Formula & Symmetry & lab value & Method & Remark & Volume [Å³/atom] \\
\hline
TaW$_{2}$ & Fmmm & - & PBE & - & 17 \\
Hf$_{3}$ScN$_{4}$ & Pm$\bar{3}$m & - & r²SCAN & - & 11 \\
Mg$_{2}$SnSiN$_{4}$ & I$\bar{4}$ & - & PET-OMAD-S (machine-learned potential) & - & 12 \\
Cd$_{3}$In & Pm$\bar{3}$m & - & r2SCAN+D3(BJ)-ATM & - & 22 \\
SrCaFe$_{4}$As$_{4}$ & Cmmm & - & MACE-MPA-0 (machine-learned potential) & - & 17 \\
WMoSi$_{4}$ & Cmmm & - & r²SCAN & - & 13 \\
InGaSb$_{2}$ & Cm & - & PBEsol & - & 25 \\
MnS$_{2}$ (manganese disulphide) & Pa$\bar{3}$ & - & MACE-MPA-0 (machine-learned potential) & - & 14 \\
YAlSi & Cmcm & volume 19.57 Å³/atom (diffraction) & PBEsol & - & 19 \\
β-molybdenum monoboride & - & MoB (I41/amd): volume 10.23 Å³/atom (diffraction) & LDA & - & 10 \\
Cd$_{2}$SeS & Cm & - & PBEsol & - & 26 \\
AlInN$_{2}$ & P4/mmm & - & PBE & - & 11 \\
Li$_{2}$Au$_{3}$Sn & C2/m & - & SevenNet-0 (machine-learned potential) & - & 18 \\
MoP & P-6m2 & volume 14.35 Å³/atom (diffraction) & MACE-MPA-0 (machine-learned potential) & - & 14 \\
In$_{4}$AlP$_{3}$As$_{2}$ & Cm & - & PET-MAD-S 1.6 (machine-learned potential) & - & 26 \\
Na$_{2}$MnTa$_{3}$O$_{8}$ & R3m & - & PBEsol & - & 12 \\
galena (PbS) & Fm-3m & volume 26.06 Å³/atom (250 K, diffraction) & PBEsol & - & 26 \\
Zr$_{3}$CuAu$_{3}$Pb$_{2}$ & P$\bar{6}$2m & - & PBEsol & - & 20 \\
SnGe$_{3}$ & P$\bar{3}$m1 & - & PET-OMat-S (machine-learned potential) & - & 27 \\
Ti$_{2}$NbN$_{3}$ & I4/mmm & - & PBEsol & - & 10 \\
HfZrTi$_{2}$O$_{8}$ & Imm2 & - & PET-OMat-S+D3(BJ) (machine-learned potential) & - & 12 \\
HfSi$_{2}$GeO$_{8}$ & P$\bar{1}$ & - & PBE & - & 10 \\
Mo$_{3}$SeS$_{5}$ & Cm & - & GFN1-xTB (tight binding) & doubtful: it relaxed to a cell whose proportions differ from the given one's by over 8% & 18 \\
ZnCdAl$_{4}$Se$_{8}$ & C2 & - & r²SCAN & - & 25 \\